GGA-PBE run on hcp Pt finished: volume = 16 Å³/atom; vs observed: Pt (Fm-3m): volume = 15.08 Å³/atom (diffraction)
DFT-LDA run on HfZrN₂Br₂, 2D slab, uniaxially strained in-plane by +1.5%, normal to a shortest lattice vector finished: hole mass (harmonic mean over directions) = 1.506 m_e, energy relative to the unstrained cell = 1.709 meV/atom, uniaxial stress, positive in tension = 2.138 N/m
HSE run on Cd₂AsBr, 2D slab (remark: doubtful) finished: electron affinity = 4.4 eV
GGA-PBEsol run on monoclinic CdCrMnO₄ (C2/c) finished: mean electron mass = 1.65 m_e
optB86b-vdW run on 4H-SiC (P6₃mc), initial space group P63mc (remark: doubtful: it includes the strain energy of another functional's geometry) finished: energy of formation = -0.3 eV/atom; vs observed: formation enthalpy = -66.6 kJ/mol (4H)
r²SCAN run on cubic SrCaHfPbO₆ (F4̄3m) finished: energy of formation = -2.7 eV/atom
MACE-MPA-0 (machine-learned potential) run on orthorhombic Pb₂ZnSe₂Te (Immm) finished: volume = 28 Å³/atom
r²SCAN run on CsCl-type LiAu (Pm3̄m), (111) in-plane biaxial strain of +3% finished: computed band gap = 0.0 eV
GGA-PBEsol run on Heusler MnCo2Ga (Fm-3m) finished: net moment = 1.0 μB/atom; vs observed: saturation moment per atom = 1.012 μB (L21 full Heusler (Cu2MnAl type), magnetometry)
r²SCAN+rVV10 run on MgSn3O4 (Cm) finished: volume = 16 Å³/atom
GGA-PBEsol run on rhombohedral BiGaAsSb (R3m) (remark: doubtful) finished: mean Fermi velocity = 11.21 10⁵ m/s
GGA-PBEsol run on rhombohedral YAlO₃ (R32), at 6 GPa finished: lattice constant a = 5.296 Å, lattice constant c = 13.54 Å, density = 4.966 g/cm³, mean distance to the nearest neighbour = 1.985 Å, shortest distance from Y to its first shell of neighbours = 2.113 Å, longest distance from Y to its first shell of neighbours = 2.364 Å; vs observed: YAlO3 (Pnma) at ambient pressure: density = 5.37 g/cm³ (298 K, Ce-activated)
rev-vdW-DF2 run on monoclinic In₅ScN₆ (Cm) finished: mean electron mass = 0.09 m_e
GGA-PBE run on rhombohedral AlIn₂GaO₆ (R3) finished: hole mass (harmonic mean over directions) = 1.728 m_e
RPBE run on tetragonal Li₄ZrTiSi₂O₁₀ (P4mm), (001) in-plane biaxial strain of -2.4% finished: computed smallest direct gap = 3.815 eV
GGA-PBEsol run on orthorhombic Pb₂ZrTiO₆ (Amm2), uniaxial [100] strain of +2% finished: hole mass (harmonic mean over directions) = 0.544 m_e, energy relative to the unstrained cell = 2.635 meV/atom, uniaxial stress, positive in tension = 3.228 GPa
rev-vdW-DF2 run on orthorhombic GeO (Pnma) (remark: doubtful) finished: mean electron mass = 0.57 m_e
DFT-LDA run on KAgBr2 (P-3m1) finished: computed smallest direct gap = 2.067 eV
MACE-MPA-0 (machine-learned potential) run on rhombohedral Hf₄ZrN₅ (R3̄m), uniaxial [112̄0] strain of +1% finished: energy relative to the unstrained cell = 1.097 meV/atom, uniaxial stress, positive in tension = 2.991 GPa
GGA-PBEsol run on ScTeCl, sheet, +1% uniaxial strain along a shortest lattice vector finished: electron affinity = 5.0 eV
optB88-vdW run on trigonal Hf₄ZrSe₁₀ (P3̄m1), (0001) in-plane biaxial strain of +1.2% finished: computed smallest direct gap = 0.966 eV
HSE06@PBE run on WSTe (P63mc) finished: computed band gap = 0.9 eV
GGA-PBEsol run on tetragonal Ge₂SSe (P4/nmm) finished: energy of formation = -0.2 eV/atom
GGA-PBE run on Sr2TiSnO6 (I4/m) (remark: doubtful) finished: hole mass (harmonic mean over directions) = 1.826 m_e